First-principles data

Sr3ZnN2O (P4/mmm); revM06; average volume per atom: 19 Å³ per atom
Cs2Ag2HfSe4 (C222); DFT (PBEsol); average volume per atom: 30 Å³ per atom
LuIn2GaO6 (P-6m2); DFT (r2SCAN); average volume per atom: 13 Å³ per atom
ordered Cu3In0.5Ga0.5 (P-6m2); DFT (PBEsol); average volume per atom: 13 Å³ per atom
ordered Si0.5Sn0.5 (Cm); GFN1-xTB (tight binding); average volume per atom: 27 Å³ per atom
La2Tl2SSe3 (P3m1); PET-OMAD-S (machine-learned potential); average volume per atom: 30 Å³ per atom
NiPt4 (C2/m); hybrid DFT (HSE06) (remark: doubtful); average volume per atom: 15 Å³ per atom
ordered Al0.5Ga0.5 (P-6m2); MACE-MPA-0 (machine-learned potential); average volume per atom: 18 Å³ per atom
MgZn3SeTe3 (R3m); PET-MAD-S 1.6 (machine-learned potential); average volume per atom: 28 Å³ per atom
MgAlB4 (P6/mmm); TM; average volume per atom: 9 Å³ per atom
K2NiF4-type dicalcium silicate (I4/mmm); PBE0; average volume per atom: 11 Å³ per atom [experiment: Ca2SiO4 (P21/c): volume = 12.38 Å³/atom (diffraction)]
Ti4NbCu3 (P4/mmm); DFT (PBEsol); average volume per atom: 15 Å³ per atom
Sn3Si4C3 (R3m); PET-OMat-S (machine-learned potential); average volume per atom: 18 Å³ per atom
NbTa2Mo6 (P-31m); HSE12s+SOC; average volume per atom: 16 Å³ per atom
t-lanthanum vanadate; SOGGA11-X; average volume per atom: 15 Å³ per atom [experiment: LaVO4 (P21/c): volume = 13.90 Å³/atom (293 K, diffraction)]
ordered Sc2In0.5Al0.5 (Amm2); PET-MAD-S 1.6 (machine-learned potential); average volume per atom: 22 Å³ per atom
LuInOSe2 (P4/nmm); DFT (r2SCAN); average volume per atom: 21 Å³ per atom
ZnPbSn2P3Sb (P1), -1% biaxial strain in the (100) plane; DFT (r2SCAN); average volume per atom: 27 Å³ per atom
RbCrSe2 (I-4m2); DFT (PBEsol); average volume per atom: 27 Å³ per atom
In3Al2Sb2As3 (R3m); DFT (r2SCAN); average volume per atom: 29 Å³ per atom
KSeBiS (Cm); SG4; average volume per atom: 31 Å³ per atom
NbZn2Ga (P4/mmm); DFT (r2SCAN); average volume per atom: 15 Å³ per atom
MgCdZnSe3 (Cm); DFT (PBEsol); average volume per atom: 25 Å³ per atom
ordered Si0.5Ge0.5 (P6_3mc), (10-10) biaxial strain, ε = +1%; PET-MAD-S 1.6 (machine-learned potential); average volume per atom: 22 Å³ per atom
HfTiNbN3 (I4mm), at 1.5 GPa; hybrid DFT (HSE06); average volume per atom: 11 Å³ per atom
Bi4Se4I3Cl (Cm); PET-MAD-S 1.6+D3(BJ) (machine-learned potential); average volume per atom: 33 Å³ per atom
AgBi3S6 (P-1), +1.6% uniaxial strain along [010]; PET-OMat-S (machine-learned potential); average volume per atom: 25 Å³ per atom
Li2AgSn (Fm-3m); hybrid DFT (HSE06); average volume per atom: 17 Å³ per atom [experiment: volume = 17.68 Å³/atom (diffraction)]
Cd4Se2STe (Pm); Stillinger-Weber (force field); average volume per atom: 28 Å³ per atom
germanium disulfide (I-42d); DFT (PBEsol); average volume per atom: 23 Å³ per atom [experiment: volume = 22.88 Å³/atom (diffraction)]
CaCo2Si2 (I4/mmm); SG4; average volume per atom: 15 Å³ per atom
TaSiC2 (P6_3mc); MS-PBEl; average volume per atom: 12 Å³ per atom